Calculated properties

crystal, space group, system, experimental value, method, remark, result
Ni7Pd2Fe2Mn, P-4m2, -, -, r2SCAN+rVV10, -, density of states within about 0.4 eV of the Fermi level 0.543 states/eV per atom; spin polarisation near the Fermi level -48.44 %; largest spin moment on one atom 3.877 μB
CrRh5, Cmmm, "(010) surface, 16.8 Å film", -, GGA-PBEsol, -, density of states within about 0.2 eV of the Fermi level 1.116 states/eV per atom; spin polarisation near the Fermi level 18.90 %; largest spin moment on one atom 1.265 μB
PtRh2V, Ama2, -, -, GGA-PBEsol, without LO-TO splitting, highest zone-center phonon 254 cm-1
Pd6NbSc, P4/mmm, "point defect Ni_Pd (next to 4 Nb and 8 Pd), 1 out of 24", -, N12, -, substitution energy 0.30 eV
Li2BaMg2Si2, R-3m, "(10-10) surface, 6.5 Å film", -, HSE, -, density of states within about 0.2 eV of the Fermi level 0.305 states/eV per atom
Heusler SnCo2Hf, Fm-3m, "point defect Pd_Co, 1 out of 16", -, GGA-PBEsol, -, density of states within about 0.4 eV of the Fermi level 0.588 states/eV per atom; spin polarisation near the Fermi level -19.26 %; net spin moment of the cell 14.03 μB; largest spin moment on one atom 1.058 μB
RuYSi(100) surface, P4/nmm, 10.4 Å thick layer, -, HISS, -, density of states within about 0.2 eV of the Fermi level 0.647 states/eV per atom
TiLu2O5, Cmcm, -, -, MACE-MPA-0+D3(BJ) (machine-learned potential), -, formation energy -3.66 eV/atom
fluorite-type Al2Pt, Fm-3m, -, -, rev-vdW-DF2, -, density of states within about 0.4 eV of the Fermi level 0.390 states/eV per atom
VMn2Zn, P4/mmm, "(110) surface, 6.2 Å film", -, GGA-PBEsol, doubtful, work function 4.93 eV
CoCs2S2F, P-3m1, "point defect K_Cs, 1 out of 8", -, evGW0@r2SCAN, -, computed widest gap near the Fermi level 2.033 eV; computed gap between filled and empty levels 2.033 eV
Cu2La2O5, C2/m, -, "Cu2La2O5 (Pbam): volume = 12.52 Å³/atom (296 K, diffraction)", GGA-PBEsol, -, volume 13.8 Å³/atom
YLi2RbCl6, R-3, "point defect V_Cl^{0}, relative to the pure elements, supercell of 40 atoms", -, WC, doubtful: it includes the strain energy of another functional's geometry, formation energy 4.87 eV
Ti5Mo2C7, R-3m, -, -, PET-OMAD-S (machine-learned potential), -, elastic constant C44 173.0 GPa; Poisson's ratio (Hill average) 0.268
CoLi17O18, R3m, pair in the far arrangement, -, r2SCAN+rVV10, -, net spin moment of the cell 10 μB; largest spin moment on one atom 3.023 μB
Al2CuCoRh2Ti2, P-4m2, "point defect Ni_Co, 1 out of 4", -, GGA-PBEsol, "doubtful: the cells may be in different spin or electronic states, so their differences needn't come from the stated change", spin polarisation near the Fermi level 6.65 %; net spin moment of the cell 2.727 μB